First-principles data

Co3 Rh1 Sc4 (space group P4/mmm)
functional: TASK
N(E) within ~0.2 eV of E_F: 0.394 states/eV per atom

Ag1 Hg1 Li1 Ta1 Te4 (space group P222)
functional: PBEsol
N(E) within ~0.2 eV of E_F: 0.240 states/eV per atom

Si8Ge3C3Sn2 (space group Pm), at 3 GPa
functional: SCAN+rVV10
calculated E_g: 0.0 eV

H2 Nb1 O6 Ta1 (space group R3)
functional: RS-DDH
calculated minimum direct energy gap: 4.418 eV

Hf1 Ir1 Li1 Sn1 (space group F-43m)
functional: BLYP
K_0: 135 GPa

F6 Mn1 Sn1 (space group P-1)
functional: PBEsol+U
net magnetization: 0.0 Bohr magnetons per atom

Sn3MgS4 (space group Pm-3m)
functional: r2SCAN
K_0: 62 GPa

Al2 Ga2 In2 Se1 Te5 (space group Cm), +3% [010] uniaxial strain
functional: HSE06+D3
longest Ga–neighbour distance in the first coordination sphere: 2.710 Å
mean transverse strain ε_trans: -0.889 %

MgSbSe3 (space group R-3)
functional: TM
hole effective mass (harmonic mean over directions): 0.973 m0

RbBrF2 (space group R-3m)
functional: PBEsol
lattice parameter a: 4.550 Å
lattice parameter c: 17.98 Å
crystal density: 3.143 g/cm^3
average nearest-neighbor distance ⟨d_NN⟩: 2.188 Å

A15 Ti3Ir (space group Pm-3n), -1% uniaxial strain along [001]
functional: MACE-MPA-0 (machine-learned potential)
atomic volume: 15 Å³/atom
observed: unstrained Ti3Ir (Pm-3n): volume 15.71 Å³/atom (diffraction)

Ag1 Au7 Pd1 Sn3 (space group Imm2)
functional: optPBE-vdW
N(E) within ~0.4 eV of E_F: 0.289 states/eV per atom

As1 Cs2 K2 Mg4 Sb3 (space group I4mm)
functional: HSE06
K_0: 18 GPa

Hf3TaFe4 (space group P4/mmm)
functional: PBEsol
lattice parameter a: 3.073 Å
lattice parameter c: 12.32 Å
crystal density: 13.41 g/cm^3
average nearest-neighbor distance ⟨d_NN⟩: 2.648 Å

chalcopyrite MgSiP2 (space group I-42d)
functional: HSE06
electron band mass: 0.34 m0

H6 Rb2 Si1 (space group Fm-3m)
functional: mTASK
calculated minimum direct energy gap: 7.125 eV

Cd6 Mg1 Se5 Te2 (space group R3m)
functional: PET-OMat-S (machine-learned potential)
remark: without LO-TO splitting
maximum zone-center phonon frequency (no LO-TO splitting): 294 cm-1

As6 Ge3 Mg4 P2 Si1 (space group P1), -1.5% [001] uniaxial strain
functional: HSE06
calculated minimum direct energy gap: 1.977 eV

B2 Cu1 La2 N2 Rh1 (space group P-4m2)
functional: PET-OMat-S (machine-learned potential)
minimum optical phonon frequency ω_min at the Γ point (imaginary modes negative): 106.5 cm-1

Co3Ni4Pt (space group P2/m)
functional: GAM
N(E) within ~0.2 eV of E_F: 1.096 states/eV per atom
spin polarisation of the electronic states near the Fermi level: -75.26 %
highest spin magnetic moment among all atomic sites: 1.902 μ_B

Mo1 Se1 Te1 (space group Cm), biaxial ε_∥ = -1.5%, (100) plane
functional: r²SCAN+rVV10
remark: doubtful
electron band mass: 0.53 m0

C3 Nb1 Ta1 V2 (space group R3m)
functional: MS-PBEl
calculated E_g: 0.0 eV

CO2 phase III
functional: rVV10
atomic volume: 14 Å³/atom
observed: CO2 (Pa-3): volume 14.82 Å³/atom (150 K, diffraction)

AgFe2SbTe4 (space group Aem2), +2.4% biaxial strain in the (001) plane, other dimensions held
functional: PBEsol+DMFT
calculated E_g: 0.0 eV

Ba5 Mg1 (space group C2/m)
functional: PBEsol
N(E) within ~0.2 eV of E_F: 1.506 states/eV per atom
arithmetic mean of the Voigt and Reuss shear moduli: 6.81 GPa
aggregate Young's modulus Y (VRH): 16.54 GPa
Poisson's ratio (Voigt–Reuss–Hill average): 0.214
longitudinal sound velocity v_l (polycrystalline): 2.213 km/s
polycrystalline shear wave velocity: 1.335 km/s

Zr2Ti2Cr3N7 (space group R3m)
functional: r2SCAN
atomic volume: 10 Å³/atom

C2 Ca1 F6 O6 S2 (space group R-3), biaxial ε_∥ = -2.4%, (0001) plane
functional: rev-vdW-DF2
electron band mass: 0.97 m0

Al1 Mo8 Ni1 Ti2 (space group P-1), at p = 9 GPa
functional: HSE06
N(E) within ~0.4 eV of E_F: 0.660 states/eV per atom

Li1 Na1 S4 V2 (space group P-3m1)
functional: PET-OMAD-S (machine-learned potential)
minimum optical phonon frequency ω_min at the Γ point (imaginary modes negative): 64.91 cm-1

Ga2SSe2 (space group I41md), at 2 GPa
functional: HSE06
atomic volume: 26 Å³/atom

C6H8As2 (space group P21/c)
functional: r²SCAN+D3(BJ)
atomic volume: 11 Å³/atom

Au2 K1 P1 (space group I-42d), biaxial ε_∥ = -0.75%, (001) plane
functional: r2SCAN
remark: doubtful
electron band mass: 0.40 m0